Benchmark for Ba3Si2As4 (C2/c)

Volume: calculated: r2SCAN meta-GGA 30.72 Å³/atom; HSE06 hybrid DFT 30.65 Å³/atom; DFT (PBEsol) 29.6 Å³/atom; r²SCAN+rVV10 30.21 Å³/atom; PET-OMat-S (machine-learned potential) 31.44 Å³/atom | expt.: 30.00 Å³/atom (diffraction)